Formula & Space group & Case & Theory & Remark & Result & measured \\
\hline
ordered Ta0.5Nb0.5Co3 & Fm-3m & - & PET-OMat-S (machine-learned potential) & without LO-TO splitting & ω_max(Γ) 265 cm⁻¹ & - \\
Ba3PCl3 & Pm-3m & - & LDA & - & electron effective mass 0.41 mₑ & - \\
CaF2 & Pnnm & - & PET-OMAD-S (machine-learned potential) & - & V/N 15.7 Å3/atom & CaF2 (Fm-3m): volume 13.50 Å³/atom (100 K, diffraction) \\
GaIn2La3 & P-3m1 & uniaxially strained by +1.5% along [11-20] & HSE06 & - & V/N 29.8 Å3/atom & - \\